crystal & space group & case & functional & remark & result & expt. \\
\hline
LuCu4In & F-43m & - & r2SCAN meta-GGA & - & bulk modulus B 121 GPa & - \\
La2HfZrGe2 & Immm & - & r2SCAN meta-GGA & - & cell volume per atom 25.3 Å^3/atom & - \\
Ti3VC3N & R3m & - & PET-OMat-S (machine-learned potential) & - & bulk modulus B 259 GPa & - \\
Al3InSb2Bi2 & Fmm2 & - & DFT (PBEsol) & - & transverse elastic wave velocity in the polycrystal 2.016 km s⁻¹; θ_D^el 211.2 K & - \\
Ba2SrIn2 & P-3m1 & - & r2SCAN+D4 & - & cell volume per atom 42.4 Å^3/atom & - \\
Co3Cu & I4/mmm & - & EAM (force field) & without LO-TO splitting & highest Γ-point phonon frequency 309 cm⁻¹ & - \\
B2AsP & Cm & - & DFT (PBEsol) & - & cell volume per atom 12.5 Å^3/atom & - \\
HgCd3S2Te2 & P3m1 & on the lattice of HgZn3S2Te2 & HSE06 hybrid DFT & - & calculated smallest direct gap 0.620 eV & - \\
K4CaSnSe2Te2 & Pm & - & r2SCAN meta-GGA & - & lowest q = 0 optical phonon frequency ν_opt (minus sign if imaginary) 28.25 cm⁻¹; ε_∞ (isotropic average) 4.159; n_avg (long-wavelength limit, mean over directions) 2.039 & - \\
MgCuAl & Imma & - & r2SCAN meta-GGA & - & formation energy per atom -0.21 eV/atom & - \\
Cu2AgZn & Pm & - & r2SCAN meta-GGA & - & calculated bandgap energy 0.00 eV & - \\
rhombohedral LaNiO3 & - & - & r2SCAN meta-GGA & doubtful & cell volume per atom 11.3 Å^3/atom & volume 11.25 Å³/atom (diffraction) \\
Ba3Sr3B2P2O6 & P-6m2 & - & r2SCAN+D3(BJ) & - & calculated bandgap energy 2.26 eV & - \\
Hf3AgGa2 & P4/mmm & - & HSE06 hybrid DFT & - & cell volume per atom 18.7 Å^3/atom & - \\
CsRb3Fe2O4 & Amm2 & - & HSE06 hybrid DFT & - & formation energy per atom -1.22 eV/atom & - \\
SrPbF6 & R-3m & - & HSE06 hybrid DFT & - & calculated smallest direct gap 5.241 eV & - \\